At the LAK level, Ti2AlC MAX phase in P63/mmc (remark: the same as without the splitting, since it is a metal in LAK) shows a highest phonon at Γ with LO-TO splitting of 653 cm⁻¹. According to HSE06 hybrid DFT, LiO8W2Yb in P2/c, monoclinic (on the HSE06+D3 structure) has an electronic permittivity of 3.95. According to SCAN, terbium tetraboride (TbB4) in P4/mbm, tetragonal has an elastic constant C33 of 458 GPa, an elastic constant C44 of 116 GPa and an elastic constant C66 of 140 GPa. According to r2SCAN0, Er3Al5O12 in Ia-3d (remark: 4f levels left out) has a calculated band gap of 7.57 eV. At the revPBE+D3 level, bis-boronic acid (H4B2O4) in P2_1/c, monoclinic shows a calculated band gap of 4.78 eV. According to BEEF-vdW, Ba2Cu3O4Cl2 in I4/mmm has a lattice constant a of 5.591 Å and a lattice constant c of 14.465 Å. As measured, it has a = 5.514, c = 13.824 Å (polycrystal, 298 K, XRD Rietveld refinement). According to r2SCAN meta-GGA, chromium(III) oxychloride (CrOCl) in Pmmn, orthorhombic has a cohesive energy of 4.54 eV per atom. According to HSE06 hybrid DFT, EuBiW2O9 in Pnma (on the r2SCAN structure) has a calculated band gap of 2.78 eV. According to revTPSS, Zn2In2S5 in R3m has a volume of 22.2 Å³/atom. Experimentally, Zn2In2S5 (R3m) has a volume of 22.00 Å³/atom (diffraction). According to HSE06 hybrid DFT, BGSe (BaGa4Se7) in Pc, monoclinic has a calculated band gap of 2.57 eV. In experiments on it, the band gap is 2.64 eV. At the MS2 level, hcp magnesium metal shows an elastic constant C33 of 62.5 GPa, an elastic constant C44 of 22.8 GPa and an elastic constant C66 of 24.7 GPa. When it is measured, the C33 is 61.7 GPa (hcp, single crystal, 298 K), the C44 is 16.4 GPa (hcp, single crystal) and the C66 is 16.9 GPa (hexagonal, single crystal, 298 K). At the HSE06 with spin-orbit coupling level, AsK3Nb2Se11 in Cc, monoclinic (on the r2SCAN+rVV10 structure) shows a calculated least direct gap of 1.96 eV. At the r2SCAN meta-GGA level, O29W10 in P2/m, monoclinic shows a cohesive energy of 6.46 eV per atom. At the DFT-LDA level, TlSe-type thallium indium diselenide shows a lattice constant a of 7.860 Å and a lattice constant c of 6.725 Å. As measured, it has a = 8.064, c = 6.833 Å (diffraction). According to revPBE, rock-salt LaP in Fm-3m has a formation energy of -1.59 eV/atom. When it is measured, the formation enthalpy is -72.2 kcal/mol (NaCl type). According to r2SCAN+U, helvine (Be3Mn4O12SSi3) has a spin moment of Mn of 4.11 μB. At the AM05 level, CuS4V2 in Fd-3m, cubic shows a volume of 16.1 Å³/atom. According to r2SCAN0, monoclinic lithium metazirconate has a lattice constant a of 5.355 Å, a lattice constant b of 8.976 Å, a lattice constant c of 5.380 Å and a cell angle β of 112.29 degrees. Experimentally, it has a = 5.427, b = 9.031, c = 5.423 Å (powder X-ray diffraction, on the paper's own axes). According to HSE06 hybrid DFT, Heusler GeMnRh2 in Fm-3m, cubic has a formation energy of -0.79 eV/atom. At the DFT (PBE) level, Ba3GeS5 in Pnma, orthorhombic shows a lattice constant a of 12.153 Å, a lattice constant b of 9.608 Å and a lattice constant c of 8.738 Å. As measured, it has a = 12.053, b = 9.55, c = 8.598 Å (296 K, diffraction, on the paper's own axes). According to r2SCAN meta-GGA, YNi2B2C in I4/mmm has a volume of 10.7 Å³/atom. At the MACE-MPA-0 (a learned potential that was trained on PBE), at its own relaxed structure and not DFT's level, Co2MnSn in Fm-3m shows a volume of 13.4 Å³/atom. When it is measured, the volume is 13.57 Å³/atom (diffraction). At the DFT (PBE) level, zinc-blende boron antimonide shows a volume of 18.3 Å³/atom. According to MS2, slaked lime (Ca(OH)2) in P-3m1, trigonal has a calculated band gap of 4.59 eV. At the BEEF-vdW level, Na2Ti2As2O in I4/mmm shows a spin moment of Ti of 0.38 μB. At the HSE06+D3 level, xenotime terbium orthophosphate shows a highest phonon at Γ with LO-TO splitting of 1217 cm⁻¹. At the r2SCAN+rVV10 level, La3Ni in Pnma, orthorhombic shows a cohesive energy of 4.56 eV per atom. According to OFR2, orthorhombic palladium diselenide has a formation energy of -0.31 eV/atom. At the r2SCAN+D4 level, B1 strontia shows a formation energy of -3.02 eV/atom. Measurements on it find a formation enthalpy of -589.5 kJ/mol. According to PET-MAD, harmonic, on a structure that the potential relaxed and DFT didn't, Ruddlesden-Popper strontium orthotitanate in I4/mmm, tetragonal (remark: without LO-TO splitting) has a highest zone-center phonon frequency of 564 cm-1. As measured, it has a highest zone-centre phonon of 578 cm⁻¹ (powder, Raman). At the DFT (PBE) level, cubic SrTiO3 in Pm-3m shows a formation energy of -3.14 eV/atom. In the lab, it shows a formation enthalpy of -1672.4 kJ/mol, or -3.4666 eV/atom (298 K). At the HSEsol level, lithium metagermanate (Li2GeO3) in Cmc2_1, orthorhombic (remark: without LO-TO splitting) shows a highest zone-center phonon frequency of 833 cm-1.